First-principles data

PBE+U run on AgGdSi2 [C2/m] finished: a-axis lattice constant = 16.90 angstrom, b-axis length = 8.656 angstrom, c lattice constant = 4.479 angstrom, conventional unit-cell parameter β = 104.5 °
r²SCAN run on S4SnSr2 [Ama2], +1% uniaxial strain along [100] finished: a-axis lattice constant = 10.15 angstrom, b-axis length = 10.39 angstrom, c lattice constant = 7.283 angstrom, ρ = 3.650 g/cm³, average nearest-neighbor distance = 2.549 angstrom, minimum distance from S to its nearest neighbors = 2.393 angstrom; vs experiment: S4SnSr2 (Ama2): a = 9.977, b = 10.311, c = 7.243 Å (powder X-ray diffraction, on the paper's own axes); unstrained S4SnSr2 (orthorhombic): density 3.66 g/cm³ (calculated from larger X-ray cell)
PBE+U run on Cd2FeO5Si [P4/nmm] finished: a-axis lattice constant = 6.777 angstrom, c lattice constant = 5.014 angstrom
PBE run on AlInPSb [R3m], +2% uniaxial strain along [11-20] finished: a-axis lattice constant = 4.316 angstrom, c lattice constant = 20.93 angstrom, ρ = 4.291 g/cm³, average nearest-neighbor distance = 2.510 angstrom, minimum distance from In to its nearest neighbors = 2.624 angstrom, longest In bond length in the first coordination shell = 2.860 angstrom
PBE run on InGaPAs [Pmn21], +1% biaxial strain in the (001) plane finished: a-axis lattice constant = 4.181 angstrom, b-axis length = 8.352 angstrom, c lattice constant = 5.792 angstrom, ρ = 4.770 g/cm³, average nearest-neighbor distance = 2.465 angstrom, minimum distance from As to its nearest neighbors = 2.502 angstrom
PBEsol run on FeMnNi6 [P4/mmm], +3.6% biaxial strain in the (110) plane finished: a-axis lattice constant = 3.529 angstrom, c lattice constant = 7.258 angstrom, ρ = 8.518 g/cm³, average nearest-neighbor distance = 2.426 angstrom, minimum distance from Ni to its nearest neighbors = 2.426 angstrom, longest Ni bond length in the first coordination shell = 2.563 angstrom
PBE run on lanthanum lutetium oxide [P3m1] finished: a-axis lattice constant = 3.764 angstrom, c lattice constant = 5.996 angstrom, ρ = 8.168 g/cm³, longest O bond length in the first coordination shell = 3.125 angstrom
PBE run on S8Sn3Ti [R-3m] finished: a-axis lattice constant = 7.462 angstrom, c lattice constant = 17.55 angstrom, ρ = 3.888 g/cm³, average nearest-neighbor distance = 2.526 angstrom